Formula; Space group; Case; Functional; Remark; Result; experimental value
KLaO2; R-3m; -; TPSS; -; volume per atom 18.9 Å³/atom; volume 18.49 Å³/atom (diffraction)
CaMg2Bi2; P-3m1; -; PBEsol; without LO-TO splitting; highest Γ-point phonon frequency 234 cm-1; -
CsHgBr3; Pm-3m; in the CsCdBr3 lattice; PBEsol; doubtful; electronic density of states near the Fermi level (within about 0.2 eV) 0.153 states/eV per atom; -
bcc Ta; -; -; PBE; -; volume per atom 18.2 Å³/atom; volume 18.01 Å³/atom (diffraction)
zinc-blende GaSb; F-43m; -; LDA; -; volume per atom 27.6 Å³/atom; -
Hf2CN; R-3m; -; PBEsol; -; "in-plane ρλ product 10.10 10⁻¹⁶ Ω m²; product of resistivity and electron mean free path along the c direction 10.50 10⁻¹⁶ Ω m²"; -
beta1-Cu3Al; -; ε_biax = +1.6% in the (001) plane; PET-OMat-S (machine-learned potential); without LO-TO splitting; highest Γ-point phonon frequency 283 cm-1; -
MgO; -; ε_biax = -1.2% in the (111) plane; HSE06; -; calculated electronic band gap 6.60 eV; unstrained MgO (Fm-3m): band gap 7.6 eV
fluorite-type LaH2; Fm-3m; -; r2SCAN; -; "electronic density of states near the Fermi level (within about 0.2 eV) 0.304 states/eV per atom; Fermi velocity averaged over the Fermi surface 5.336 10⁵ m/s; direction-averaged Drude plasma frequency 3.979 eV; ρ_0λ averaged over transport directions 17.28 10⁻¹⁶ Ω m²"; LaH2 (Fm-3m): plasma energy 3.88 eV (film, ellipsometry)
zinc-blende InP; F-43m; -; LDA; -; calculated E_g^dir 0.562 eV; band gap 1.35 eV (cubic (-43m))
TaSiC2; R-3m; -; PET-MAD-S 1.6 (machine-learned potential); -; "isotropic shear modulus μ (Hill approximation) 132.7 GPa; E_VRH 340.6 GPa; C11 452.8 GPa; C12 173.8 GPa; C13 122.4 GPa; C33 623.8 GPa"; -
YCu; Pm-3m; -; PBEsol; -; "electronic density of states near the Fermi level (within about 0.2 eV) 0.583 states/eV per atom; Fermi velocity averaged over the Fermi surface 5.839 10⁵ m/s; isotropic shear modulus μ (Hill approximation) 37.83 GPa; E_VRH 97.62 GPa; C11 123.3 GPa; C12 54.74 GPa"; C11 113.4 GPa (300 K, experiment quoted from Morris et al. 2004), C12 48.4 GPa (300 K, experiment quoted from Morris et al. 2004)
tetragonal CaC2; -; -; LDA; -; formation enthalpy 0.17 eV atom⁻¹; formation enthalpy -62.76 kJ/mol (298 K)
NaTlO2; R-3m; at 4.5 GPa; PBEsol; -; volume per atom 12.8 Å³/atom; -
zircon-type LuPO4; I41/amd; -; PBE; -; volume per atom 11.8 Å³/atom; volume 11.40 Å³/atom (diffraction)
LaAg; Pm-3m; -; PBEsol; -; bulk modulus 58 GPa; bulk modulus 48.9 GPa (270 K, from measured elastic constants)